Computed values

DFT (LDA) gives AlB2N2P [I-4m2] (+1.2% biaxial strain in the (001) plane) a V/N of 9.3 Å³/atom.
As measured, BAs (F-43m) has a volume of 13.63 Å³/atom (diffraction). DFT-PBE gives cubic BAs [F-43m] a V/N of 14.0 Å³/atom.
Experimentally, LuBO3 (R-3c) has a volume of 11.31 Å³/atom (diffraction). DFT-PBEsol gives calcite-type LuBO₃ a V/N of 11.2 Å³/atom.
In the lab, unstrained YNiSb (F-43m) shows a volume of 20.96 Å³/atom (diffraction). DFT-PBEsol predicts that YNiSb [F-43m] (+1.2% biaxial strain in the (001) plane) has a V/N of 20.9 Å³/atom.